Calculations on h-BN ((0001) biaxial strain, ε = +1.5%) with GFN1-xTB (tight binding) yield a mean electron effective mass of 0.72 electron masses.
Calculations on Sn$_4$S$_3$Se$_5$ [P3m1, #156] with DFT-LDA yield a calculated band gap of 0.00 eV.
When ZnV2O6 (C2) is measured, the density is 4.38 g/cm³ (single crystal, X-ray density). Calculations on ZnV$_2$O$_6$ [C2, #5] with GGA-PBEsol yield a lattice constant a of 9.786 Å, a lattice constant b of 3.600 Å, a lattice constant c of 6.737 Å, a density of 3.715 g/cm³, a mean distance to the nearest neighbour of 1.737 Å and a β of the conventional cell of 97.40 °.
With GGA-PBEsol, we obtain for GaAlO3 [R3c] a volume of 9.2 Å³ per atom.
Experimentally, unstrained TiO2 (anatase, I41/amd) has an electron mass of 1 m_e (approximate). With GGA-PBEsol, we obtain for TiO2 [Fm-3m] (on the lattice of ZrO2) a mean electron effective mass of 0.89 electron masses.
Calculations on SnSi$_2$O$_6$ [C2, #5] (biaxially strained by +2.4% in the (010) plane, cell otherwise fixed) with GGA-PBE yield a mean distance to the nearest neighbour of 1.679 Å, a shortest distance from Si to its first shell of neighbours of 1.642 Å and a longest distance from Si to its first shell of neighbours of 1.651 Å.
With MACE-MPA-0 (machine-learned potential), we obtain for Nb2IrCo [P4/mmm] a shear modulus (Hill average) of 68.38 GPa, a Young's modulus (Hill average) of 186.3 GPa, an elastic constant C11 of 340.9 GPa, an elastic constant C12 of 156.0 GPa, an elastic constant C13 of 174.1 GPa and an elastic constant C33 of 335.2 GPa.
In experiments on unstrained MgSiO3 (enstatite, Pbca), the band gap is 8.8 eV (300 K, normal-incidence specular reflectance). With HSE06 hybrid DFT, we obtain for akimotoite (MgSiO3) [R-3] (-1% biaxial strain in the (0001) plane) a calculated smallest direct gap of 7.934 eV.
With PW91, we obtain for SnGeSi$_2$O$_8$ [P1, #1] ((001) biaxial strain, ε = +2.4%) a mean electron effective mass of 0.68 electron masses.
With MACE-MPA-0 (machine-learned potential), we obtain for PdAu$_5$Al$_6$ [C2/m, #12] a shear modulus (Hill average) of 20.54 GPa and a Young's modulus (Hill average) of 57.16 GPa.
Experiment gives Ga2O3 (C2/m) a volume of 10.44 Å³/atom (273 K, diffraction). Calculations on bixbyite Ga$_2$O$_3$ with PET-MAD-S 1.6 (machine-learned potential) yield a volume of 9.9 Å³ per atom.
Calculations on ZnSiN$_2$ [P3m1, #156] with DFT-LDA yield a calculated band gap of 1.21 eV.
With GGA-PBEsol, we obtain for Ge3Si5 [P3m1] (-1.5% biaxial strain in the (0001) plane) a strain normal to the (0001) plane of 0.539 %.
With PET-OMat-S (machine-learned potential), we obtain for RbRe$_2$O$_6$ [Fd$\bar{3}$m, #227] (remark: without LO-TO splitting) a highest zone-center phonon frequency of 613 cm⁻¹.
Calculations on CdZn$_4$S$_5$ [P3m1, #156] with GGA-PBEsol yield a volume of 20.3 Å³ per atom.
In the lab, unstrained BaTiO3 (P4mm) shows an electron mass of 6.5 m_e. With GGA-PBEsol, we obtain for rhombohedral BaTiO$_3$ [R3m, #160] (uniaxial strain ∥ [0001]: +3%, transverse dimensions constant) a mean electron effective mass of 1.29 electron masses.